First-principles data

Formula & Symmetry & Case & Functional & Result & experiment \\
\hline
Mn$_{2}$ErSi$_{2}$ & I4/mmm & - & PBEsol & lattice parameter along the a axis 3.833 Å; lattice parameter c 10.20 Å; crystal density 7.387 g cm⁻³; avg. NN distance r$_{NN}$ 2.462 Å & a = 3.896, c = 10.415 Å \\
CoFe$_{2}$Si & I$\bar{4}$m2 & - & r²SCAN & lattice parameter along the a axis 3.936 Å; lattice parameter c 5.565 Å; crystal density 7.654 g cm⁻³; avg. NN distance r$_{NN}$ 2.410 Å; mean nearest-neighbour (NN) distance of cobalt for a coordination number of 8 2.410 Å & - \\
LiSmS2 & R-3m & - & PBEsol & lattice parameter along the a axis 3.963 Å; lattice parameter c 17.96 Å; crystal density 4.514 g cm⁻³; avg. NN distance r$_{NN}$ 2.726 Å; minimum first-shell distance around Li 2.718 Å; largest Li–ligand distance in the first coordination shell 2.718 Å & - \\
Sn4Se3Te & R-3m & +0.75% biaxial strain in the (0001) plane & PBEsol & lattice parameter along the a axis 4.301 Å; lattice parameter c 41.28 Å; crystal density 6.323 g cm⁻³; avg. NN distance r$_{NN}$ 3.004 Å; minimum first-shell distance around Se 2.985 Å; largest Se–ligand distance in the first coordination shell 2.990 Å & - \\
Ni$_{3}$PdSi$_{4}$ & Amm2 & -1% isotropic strain within the (100) plane & r²SCAN & lattice parameter along the a axis 3.342 Å; cell length b 6.091 Å; lattice parameter c 9.416 Å; crystal density 6.841 g cm⁻³; avg. NN distance r$_{NN}$ 2.317 Å; minimum first-shell distance around Si 2.303 Å & - \\
LuH$_{2}$O$_{2}$Cl & P2$_{1}$/m & - & HSE06 & lattice parameter along the a axis 6.241 Å; cell length b 3.515 Å; lattice parameter c 6.617 Å; crystal density 5.767 g cm⁻³; avg. NN distance r$_{NN}$ 1.449 Å; ∠(a, c) of the conventional cell 104.2 degrees & a = 6.184, b = 3.513, c = 6.551 Å (single crystal, 140 K, single-crystal X-ray diffraction, on the paper's own axes) \\
V3Al & P4/mmm & - & r²SCAN & lattice parameter along the a axis 3.067 Å; lattice parameter c 5.847 Å; crystal density 5.429 g cm⁻³; avg. NN distance r$_{NN}$ 2.578 Å; minimum first-shell distance around Al 2.697 Å; largest Al–ligand distance in the first coordination shell 3.067 Å & - \\
In$_{4}$AgNi & P4/mmm & - & r²SCAN & lattice parameter along the a axis 4.443 Å; lattice parameter c 6.559 Å; crystal density 8.028 g cm⁻³; avg. NN distance r$_{NN}$ 2.708 Å & - \\
Y3Ir2Au & P4/mmm & - & r²SCAN & lattice parameter along the a axis 3.396 Å; lattice parameter c 10.91 Å; crystal density 11.19 g cm⁻³; avg. NN distance r$_{NN}$ 2.977 Å & - \\
HgCd$_{2}$S$_{2}$Te & Imm2 & +3% isotropic strain within the (010) plane & HSE06 & lattice parameter along the a axis 4.464 Å; cell length b 12.65 Å; lattice parameter c 6.274 Å; crystal density 5.787 g cm⁻³; avg. NN distance r$_{NN}$ 2.623 Å; minimum first-shell distance around Hg 2.599 Å & - \\
WYO$_{4}$ & Cmmm & -1% isotropic strain within the (001) plane & r²SCAN & lattice parameter along the a axis 6.732 Å; cell length b 6.872 Å; lattice parameter c 3.325 Å; crystal density 7.270 g cm⁻³; avg. NN distance r$_{NN}$ 1.993 Å; minimum first-shell distance around O 1.880 Å & - \\
titanium dioxide-II & - & -1% isotropic strain within the (001) plane & r²SCAN & lattice parameter along the a axis 4.500 Å; cell length b 5.458 Å; lattice parameter c 4.935 Å; crystal density 4.376 g cm⁻³; avg. NN distance r$_{NN}$ 1.867 Å; minimum first-shell distance around Ti 1.867 Å & TiO2 (Pbcn): a = 4.531, b = 5.501, c = 4.906 Å (powder, on the paper's own axes); unstrained TiO2 (srilankite, Pbcn): density 4.37 g/cm³ \\
ordered Sn$_{0.5}$Ge$_{0.5}$O$_{2}$ & I$\bar{4}$m2 & under an applied pressure of 15 GPa & r²SCAN & lattice parameter along the a axis 3.789 Å; lattice parameter c 9.364 Å; crystal density 6.306 g cm⁻³; avg. NN distance r$_{NN}$ 1.882 Å; minimum first-shell distance around O 1.834 Å; largest O–ligand distance in the first coordination shell 2.068 Å & - \\
WFr$_{2}$OCl$_{5}$ & I4mm & under an applied pressure of 4 GPa & r²SCAN & lattice parameter along the a axis 6.780 Å; lattice parameter c 10.18 Å; crystal density 5.841 g cm⁻³; avg. NN distance r$_{NN}$ 2.473 Å; minimum first-shell distance around Fr 3.397 Å; largest Fr–ligand distance in the first coordination shell 3.501 Å & - \\
SiO2 & P21/c & - & r²SCAN & lattice parameter along the a axis 8.530 Å; cell length b 4.964 Å; lattice parameter c 9.827 Å; crystal density 2.319 g cm⁻³; avg. NN distance r$_{NN}$ 1.611 Å; ∠(a, c) of the conventional cell 124.2 degrees & SiO2 (α-tridymite): density 2.26 g/cm³ \\
TiPdGe & F-43m & - & r²SCAN & lattice parameter along the a axis 5.917 Å; crystal density 7.275 g cm⁻³; avg. NN distance r$_{NN}$ 2.562 Å; mean nearest-neighbour (NN) distance of palladium for a coordination number of 8 2.562 Å & - \\